crystal; space group; theory; cell volume per atom [Å³/atom]; experiment
Ti2Ni3Bi3; C2/m; r²SCAN+rVV10; 19; -
TbTiTaN4; P4/nmm; r2SCAN meta-GGA; 12; -
Mg11Mn7Fe2GaRhGe8O40; R3m; r²SCAN+U; 11; -
BaPoO₃; Imma, no. 74; r²SCANh; 17; -
rocksalt zirconium monosulfide; -; r²SCAN+rVV10; 18; ZrS (P4/nmm): volume = 19.88 Å³/atom (diffraction)
AlCrO₄F; Pnma, no. 62; r²SCAN+rVV10; 12; -
LaMg₃N₃; R-3m, no. 166; r2SCAN meta-GGA; 14; -
Y₂Cu₃As₄; R-3m, no. 166; r²SCAN+rVV10; 20; -
MnFe₃C; Pm-3m, no. 221; OFR2; 10; -
Bi₁₄Fe₁₂O₃₉; C2, no. 5; r²SCAN+rVV10; 14; -
silicon(IV) oxide; I-4m2, no. 119; PBE0; 21; SiO2 (P3221): volume = 12.54 Å³/atom (diffraction)
Cs₂BaMo₂O₈; R-3m, no. 166; r²SCAN+U; 20; -
Li₂CoO₂; Ibca, no. 73; r²SCAN+U; 10; -
ScNi₄P₂; Cmmm, no. 65; r2SCAN meta-GGA; 12; -
Fe₁₂O₁₅(OH)₆·H₂O; C2, no. 5; r²SCAN+U+rVV10; 10; -
SrCoMoN₃; C2/m, no. 12; r2SCAN meta-GGA; 14; -